DFT results

r2SCAN run on Nb3B3C (space group Cmcm) finished: volume = 10.5 Å^3/atom; vs experiment: volume = 10.47 Å³/atom (diffraction)
r2SCAN run on monoclinic RbAg₃S₂ (space group C2/m, no. 12) finished: volume = 23.2 Å^3/atom; vs experiment: volume = 23.08 Å³/atom (diffraction)
r2SCAN+rVV10 run on orthorhombic Y₂ZrN (space group Immm, no. 71) finished: volume = 22.1 Å^3/atom
r2SCAN run on orthorhombic Tl₂GeO₃ (space group Cmc2₁, no. 36) finished: volume = 18.8 Å^3/atom
r2SCAN run on tetragonal Sr₅Au₂O₈ (space group I4/mmm, no. 139) finished: volume = 15.1 Å^3/atom; vs experiment: Sr5Au2O8 (F222): volume = 14.97 Å³/atom (diffraction)
r2SCAN run on hexagonal Y₂Ni₁₂Sb₇ (space group P-6, no. 174) finished: volume = 16.0 Å^3/atom
r2SCAN run on cubic CuAl₂S₄ (space group Fd-3m, no. 227) finished: volume = 17.3 Å^3/atom
HSE06 run on Mn2O(BO3) (space group P21/c) finished: volume = 10.3 Å^3/atom